DFT results

With HSE06 hybrid DFT, we obtain for Ce$_3$Si$_2$S$_8$I (C2/c) a calculated energy gap of 3.54 eV. Experimentally, it has a band gap of 2.92 eV (monoclinic).

Calculations on MnPdVSe$_4$ (Cm) with HSE06 hybrid DFT yield a calculated energy gap of 0.00 eV.

With r2SCAN+rVV10, we obtain for K$_2$Pb$_3$I$_8$ (C2/m) a calculated energy gap of 3.06 eV.

With r2SCAN meta-GGA, we obtain for Pd$_5$AlGe (P4/mmm) a calculated energy gap of 0.00 eV.

Calculations on SrTiAsF (P4/nmm) with HSE06 hybrid DFT yield a calculated energy gap of 0.00 eV.

With HSE06 hybrid DFT, we obtain for WMoS4 (Amm2) a calculated energy gap of 1.53 eV. As measured, WMoS4 (alloy, P63/mmc) has a band gap of 1.4 eV (photoluminescence at ambient conditions).

With r2SCAN meta-GGA, we obtain for K$_2$Pd$_2$NpS$_4$ (C2/m) a calculated energy gap of 0.00 eV.

Calculations on ScSb (P63/mmc) with r2SCAN+rVV10 yield a calculated energy gap of 0.00 eV.